Simulation summary

| formula | symmetry | system | measured | theory | remark | volume [A^3/atom] |
|---|---|---|---|---|---|---|
| Au3In | No. 59 | -1.5% equibiaxial strain in (001) | unstrained Au3In (Pmmn): volume 17.98 Å³/atom (diffraction) | MACE-MPA-0 (machine-learned potential) | - | 18.9 |
| Sr4CuAu | No. 123 | - | - | r²SCAN | - | 36.8 |
| Nb5Ag | No. 65 | - | - | vdW-DF | - | 18.7 |
| L12 NbIr3 | - | +1% [111] uniaxial strain | unstrained NbIr3 (Pm-3m): volume 14.72 Å³/atom (diffraction) | r²SCAN | - | 14.9 |
| BaSrMg4In2Ga2 | No. 38 | - | - | HSE06 | - | 27.2 |
| Ag4Se3 | No. 141 | - | - | HISS | - | 28.2 |
| NiPbF6 | No. 148 | - | volume 13.71 Å³/atom (diffraction) | r²SCAN | - | 13.4 |
| CdZn4STe4 | Imm2 | - | - | PBEsol | - | 27.1 |
| RbCaIrH6 | No. 216 | - | - | MACE-MPA-0 (machine-learned potential) | - | 13.0 |
| dihafnium silicide | No. 140 | - | - | HSE06 | - | 18.7 |
| TaV2Ru3Co3Pt3 | No. 2 | - | - | r²SCAN | - | 13.2 |
| YScCuAg | No. 99 | - | - | PBEsol | - | 19.6 |
| ScRh3 | No. 194 | - | ScRh3 (Pm-3m): volume 14.81 Å³/atom (diffraction) | LDA | - | 14.3 |
| Ge2Sn4Se5Te | No. 156 | -1.5% equibiaxial strain in (11-20) | - | N12 | - | 25.9 |
| Cu2IrZn | No. 123 | - | - | HSE03 | - | 12.9 |
| Mn2CoAl | F-43m | +1% uniaxial strain along [001] | - | PBEsol | doubtful | 11.3 |
| Ba2H3Br | No. 164 | - | volume 21.56 Å³/atom (diffraction) | r2SCAN+D4 | - | 21.6 |
| Fe3TiSi2 | No. 164 | - | - | PET-OMAD-S (machine-learned potential) | - | 10.8 |
| NbRu | No. 63 | - | NbRu (P4/mmm): volume 15.88 Å³/atom (diffraction) | MACE-MPA-0 (machine-learned potential) | - | 16.4 |
| ZrTiGe2O8 | No. 71 | - | - | PBEsol | - | 10.5 |
| GaAl3AsSb3 | No. 160 | - | - | PBEsol | - | 27.4 |
| ZrSn3S4Se4 | P3m1 | - | - | HSE06+D3(BJ) | - | 23.3 |
| K6Hg3O | No. 12 | at 1 GPa | - | optPBE-vdW | - | 35.1 |
| CsPb2F5 | No. 139 | -0.8% [100] uniaxial strain | - | WC | - | 18.9 |
| Ag2La2ON3 | No. 6 | - | - | PBEsol | - | 14.4 |
| In2SiGeO7 | No. 4 | - | - | r²SCAN | - | 12.4 |
| MgCd3S3Se | No. 156 | at 1 GPa | - | HSE03 | - | 25.3 |
| KBaP | No. 216 | - | - | r²SCAN | - | 37.1 |
| Ga3VO7 | R3m | -1% biaxial strain in the (11-20) plane | - | r2SCAN+rVV10 | - | 11.7 |
| elpasolite dipotassium sodium hexafluoroaluminate | - | - | volume 13.36 Å³/atom (diffraction) | MACE-MPA-0 (machine-learned potential) | - | 14.1 |
| AuAlS2 | Pccm | - | - | r2SCAN+D3(BJ) | - | 22.0 |
| Sc2ZnHfO6 | R3 | - | - | LDA+U | - | 11.2 |